DFT results

Calculations on In3PAsSb (P3m1) with GGA-PBE yield a mean atomic volume of 31 A^3/atom.
Calculations on MgAg2 (Immm) with GGA-PBEsol yield a mean atomic volume of 17 A^3/atom.
Calculations on Cd2ZnS2Se (Imm2) with GGA-PBE yield a mean atomic volume of 25 A^3/atom.
With PET-MAD-S 1.6+D3(BJ) (machine-learned potential), we obtain for beta-quartz GeO2 a mean atomic volume of 16 A^3/atom. Experiment gives GeO2 (P42/mnm) a volume of 9.26 Å³/atom (diffraction).
With PBE+D3(BJ), we obtain for KSb2NbO6 (P4mm) a mean atomic volume of 16 A^3/atom.
Calculations on forsterite (Mg2SiO4) (Pnma) (at 3 GPa) with PET-OMat-S (machine-learned potential) yield a mean atomic volume of 10 A^3/atom. As measured, Mg2SiO4 (Pnma) at ambient pressure has a volume of 10.34 Å³/atom (diffraction).
Calculations on ScInAlN3 (P3m1) with MACE-MPA-0+D3(BJ) (machine-learned potential) yield a mean atomic volume of 11 A^3/atom.
Calculations on SnCdO2 (Cm) (ordered, space group Cm, 100% unlike pairs) with PBE+D3(BJ) yield a mean atomic volume of 19 A^3/atom.
Calculations on V4ZrCN4 (R3m) (at 7.5 GPa) with GGA-PBE yield a mean atomic volume of 9 A^3/atom.
With GGA-PBE, we obtain for Ca6N2SbAs (Fm-3m) (under biaxial strain of +1.2% in the (110) plane) a mean atomic volume of 23 A^3/atom.
With rev-vdW-DF2, we obtain for WMoS2Te2 (P-6m2) (-1% biaxial strain in the (10-10) plane) a mean atomic volume of 21 A^3/atom.
Calculations on Ga2AlPAs2 (C2) (under biaxial strain of +1.5% in the (001) plane) with MACE-MPA-0 (machine-learned potential) yield a mean atomic volume of 23 A^3/atom.